Simulation summary

W$_2$Mo$_2$S$_3$Te$_5$ (#6) by optB88-vdW -> formation energy -0.41 eV/atom
SnZnO$_2$ (#99), P = 4 GPa by PBE+D3(BJ) -> theoretical band gap 0.84 eV
ScCu$_2$AlO$_4$ (#12) by PBEsol -> volume 11.3 Å³/atom
D019 Fe$_3$Ge (#194) by MACE-MPA-0 (machine-learned potential) -> formation energy -0.08 eV/atom
ordered MnTe$_{0.5}$Se$_{0.5}$ (#166), shear strain of +3% between the [11$\bar{2}$0] and [0001] directions by PBEsol -> net magnetic moment 0.00 μB/atom
WS2, sheet by PBEsol -> electron affinity 3.76 eV
TiVO4 (P-421m), -3% biaxial strain in the (100) plane by PBEsol (remark: doubtful) -> energy relative to the unstrained cell 16.99 meV/atom
Pd$_3$Ga$_7$ (#229) by r²SCAN -> volume 16.9 Å³/atom
CdZnNb$_2$S$_7$ (#5) by PBEsol -> volume 23.1 Å³/atom
HfPtSSe3, sheet, +3% biaxial strain in its plane by PBEsol -> mean distance to the nearest neighbour 2.511 Å, height between the outermost atoms 3.167 Å, shortest distance from S to its first shell of neighbours 2.489 Å, longest distance from S to its first shell of neighbours 2.494 Å
Zr2Ti2CN3 (R-3m) by r²SCAN -> volume 11.0 Å³/atom
CaTaO$_3$ (#221), in the SrTaO$_3$ lattice by MACE-MPA-0 (machine-learned potential) -> shear modulus (Hill average) 51.40 GPa, Young's modulus (Hill average) 139.5 GPa, elastic constant C11 321.9 GPa, elastic constant C12 83.04 GPa, elastic constant C44 26.86 GPa, Poisson's ratio (Hill average) 0.357
SnGeSi$_2$O$_8$ (#156) by PBE0@PBE -> theoretical band gap 5.76 eV
Tl2SiBrI5 (I4mm), on the lattice of Cs2SiBrI5 by B3LYP -> theoretical smallest direct gap 1.490 eV
β-nickel monoaluminide by PBE -> volume 12.1 Å³/atom; vs measured: volume = 11.96 Å³/atom (diffraction)
copper cobalt sulfide (#227) by PBEsol (remark: doubtful: it includes the strain energy of another functional's geometry) -> formation energy -0.52 eV/atom
Na$_2$H$_4$NiSe$_2$O$_{10}$ (#2), -1% (100) biaxial strain by PBE -> longest distance from Se to its first shell of neighbours 1.701 Å, strain normal to the (100) plane 0.847 %
MgGeN2 (P3m1), -0.75% biaxial strain in the (0001) plane by PBEsol -> volume 11.9 Å³/atom
cubic BaSnO3 (Pm-3m), started as P4mm by PBEsol -> energy relative to the Pm-3m structure -0.02 meV/atom
CuPt-ordered In$_{0.5}$Ga$_{0.5}$P, ε_[0001] = +1%, uniaxial by GLLB-SC -> hole mass (harmonic mean over directions) 0.216 m_e
CaAl2C2 (P2/m) by WC -> bulk modulus 100 GPa
wurtzite cadmium telluride (#186), P = 1.5 GPa by WC -> lowest optical phonon at the zone centre (negative if imaginary) 19.05 cm⁻¹
Ge$_5$Si$_9$ (#160), -4.5% (0001) biaxial strain, out-of-plane dimension fixed by Tersoff (force field) -> energy relative to the unstrained cell 65.61 meV/atom, mean in-plane stress, positive in tension -12.24 GPa
MoW$_2$Se$_6$, freestanding sheet by HSE06@PBE -> ionization energy 5.29 eV